Computed values

SiC, P substituting for Si in a sheet, 2.78% P | TASK | total spin magnetic moment of the cell: 1 μB | max. atomic spin moment m$_s$: 0.256 μB
Sc$_5$SiSe$_3$S [Cm] | DFT-HSE06 | near-Fermi-level density of states (DOS, window half-width ≈ 0.4 eV): 0.365 states/eV per atom | alloy formation enthalpy from the I4/m parent compounds Sc$_5$SiSe$_4$ and Sc$_5$SiS$_4$: 6.928 meV/atom
Sb6SSe3Te5 [Cm] | rVV10 | formation enthalpy: -0.18 eV atom⁻¹
InCuAgY [F-43m], (110)-oriented surface, film 9.5 angstroms in thickness | DFT-HSE06 | computed bandgap energy: 0.00 eV
InSbS [C2/m] | r2SCAN+D3(BJ) | electron effective mass m*: 0.20 m_0
As$_2$S$_2$Se, P$_\text{As}$ defect (site 2 of 2) in a sheet, 1 in every 8 substituted | HISS | computed largest eigenvalue gap in the neighborhood of the Fermi level: 3.370 eV | computed energy separation between the highest filled and lowest empty states: 3.370 eV
Ni$_4$BaO$_8$ [R-3m], Mg$_\text{Ni}$ defect (site 2 of 2), 1 in every 8 substituted | DFT-r2SCAN | cell parameter a: 5.639 angstrom | unit-cell edge length c: 18.79 angstrom | ⟨d$_{NN}$⟩ (dopant site, 6-fold coordination): 1.998 angstrom | change in cell volume per atom: -2.128 %
Mg5GaSn [P4/mmm], Si substituting for Ga, 1 in 8 | SG4 | substitution energy: 0.13 eV
Fe$_2$TiZr [P4/mmm], Nb$_\text{Ti}$ defect, 1 in every 8 substituted | DFT-PBEsol | substitution energy: 0.65 eV
silver aluminum sulfide [R-3m] | DFT-PBEsol | formation enthalpy: -0.75 eV atom⁻¹
AlPd$_2$Sc$_4$ [R-3m] | PET-OMat-S (machine-learned potential) | formation enthalpy: -0.58 eV atom⁻¹
In6GaTe4Se3 [Cm], Cl substituting for Se (site 3 of 3), 1 in 9 | DFT-HSE06 | substitution energy: -0.22 eV
IrAgCs$_2$Cl$_6$ [Fm-3m], (110)-oriented surface, film 14.2 angstroms in thickness | DFT-HSE06 | surface energy: 0.21 J/m^2
Cr$_2$Zr$_3$N$_5$ [C2/m], (100)-oriented surface, film 17.5 angstroms in thickness | HSE12s | work function: 4.19 eV
IrMo$_3$ [Pm-3n] | DFT-r2SCAN | near-Fermi-level density of states (DOS, window half-width ≈ 0.4 eV): 1.056 states/eV per atom
Zr4AsSe5 [C2/m] | DFT-PBEsol | average volume per atom: 22.8 Å³ per atom
barium manganese arsenide [I4/mmm], Y$_\text{Ba}$ defect, 1 in every 5 substituted | DFT-PBEsol | substitution energy: 1.21 eV
VSiO$_3$ [C2/c], (001)-oriented surface, film 7.4 angstroms in thickness | DFT-r2SCAN (remark: not the ground state) | VBM depth below vacuum: 4.09 eV
Cd$_5$SeTe$_4$ [I-4m2], (100)-oriented surface, film 6.8 angstroms in thickness | DFT-r2SCAN | VBM depth below vacuum: 5.51 eV
Be12Mo [I4/mmm], neutral Be vacancy (12-fold site), 52-atom cell | DFT-r2SCAN | average outward displacement of the defect's nearest neighbors: -0.008 angstrom | largest atomic shift in the host crystal: 0.098 angstrom
PtGdSi [I4$_1$md], (110)-oriented surface, film 5.8 angstroms in thickness | HISS | near-Fermi-level density of states (DOS, window half-width ≈ 0.2 eV): 0.434 states/eV per atom | spin polarisation near the Fermi level: -10.32 % | max. atomic spin moment m$_s$: 7.153 μB
Be$_2$MgTe$_3$ [Cc], (010)-oriented surface, film 6.3 angstroms in thickness | mBEEF | E$_{vac}$ − E$_{CBM}$: 3.48 eV
AlGa$_3$N$_4$ [Fmm2] | DFT-HSE06 | computed largest eigenvalue gap in the neighborhood of the Fermi level: 3.611 eV | computed energy separation between the highest filled and lowest empty states: 3.611 eV [experiment: AlGa3N4 (alloy, P63mc): band gap = 3.95 eV (film, 106 nm, 300 K, spectroscopic ellipsometry)]
HgCu$_2$SiSe$_2$Te$_2$ [Fmm2], (110)-oriented surface, film 5.9 angstroms in thickness | HISS (remark: doubtful: this k-mesh is coarse for a metal) | VBM depth below vacuum: 6.03 eV